GGA-PBE predicts that CuAlF₆ [P2₁/c, No. 14] has a density of 3.61 g/cm³, an energy above competing phases of 8 meV/atom and a cohesive energy of 4.15 eV/atom.

r2SCAN+rVV10 gives ordered Sn₁.₈Si₃.₂O₆S₄ [P-1, No. 2] a formation energy of -2.00 eV/atom.

r²SCAN predicts that LiNiAlGe [F-43m, No. 216] has a volume of 12.5 Å³/atom.

GGA-PBE predicts that Co₂B₂O₅ (cobalt pyroborate) [P-1, No. 2] has a volume of 9.9 Å³/atom. Experiment gives it a volume of 9.73 Å³/atom (diffraction).

GGA-PBE gives CaBe₂N₂ [Pnma, No. 62] a density of 3.09 g/cm³, an energy above competing phases of 147 meV/atom and a cohesive energy of 4.93 eV/atom.

r2SCAN+rVV10 predicts that FeWCl7 [Ama2] has a volume of 26.1 Å³/atom.

an optimally tuned hybrid with spin-orbit coupling predicts that CdGaAlS₄ [I-4, No. 82] has a computed band gap of 4.51 eV.

r2SCAN+rVV10 predicts that ordered H₃O₅K₀.₇₅Li₀.₂₅S [P1, No. 1] has a formation energy of -1.49 eV/atom.

r²SCAN gives Sm2Mg3Hg [R-3m] a density of 6.34 g/cm³, an energy above competing phases of 41 meV/atom and a states at Fermi level of 0.82 per eV per atom.

r²SCAN gives Li₆BN₃ [Cm, No. 8] a magnetic moment of 0.00 μB/atom.

r2SCAN+rVV10 gives Rb₂LiSb [Fm-3m, No. 225] (spin-restricted) a volume of 39.1 Å³/atom.

GGA-PBE gives V₅Ni₄P₄ [I4/m, No. 87] a magnetic moment of 0.00 μB/atom.

r2SCAN+rVV10 gives RbFe2TaS4 [Cm] a formation energy of -0.91 eV/atom.

HSE gives Mn₅O₈ [C2/m, No. 12] a band gap by HSE06 of 1.83 eV.

r2SCAN+U predicts that Ba₂CeReO₆ [C2/m, No. 12] has a computed band gap of 0.33 eV.

r²SCAN predicts that SmPd₆In [Fm-3m, No. 225] has a volume of 16.8 Å³/atom.

GGA-PBE predicts that Pb₂GaF₇ [I-42d, No. 122] has a magnetic moment of 0.00 μB/atom.

r²SCAN predicts that cubic perovskite potassium trifluoronickelate has a formation energy of -2.64 eV/atom.

r²SCAN gives NaLiSiO₃ [Cc, No. 9] a density of 2.64 g/cm³, an energy above competing phases of 4 meV/atom and a cohesive energy of 5.28 eV/atom.

GGA-PBE gives CuNb2BS2 [P3m1] a density of 5.92 g/cm³, an energy above competing phases of 105 meV/atom, a cohesive energy of 5.73 eV/atom and a states at Fermi level of 0.22 per eV per atom.

r2SCAN+rVV10 predicts that Ba₂LaInSe₅ [Cmc2₁, No. 36] has a magnetic moment of 0.00 μB/atom.

r²SCAN predicts that ordered Na₀.₅Li₁.₅PtBi [P-4m2, No. 115] has a formation energy of -0.49 eV/atom.

r2SCAN+rVV10 gives Sr₂AsBr [R-3m, No. 166] a computed least direct gap of 1.77 eV.

GGA-PBE gives KYF₄ (potassium yttrium tetrafluoride) [P4/mmm, No. 123] (spin-restricted) a volume of 15.7 Å³/atom. In experiments on KYF4 (P32), the volume is 16.39 Å³/atom (293 K, diffraction).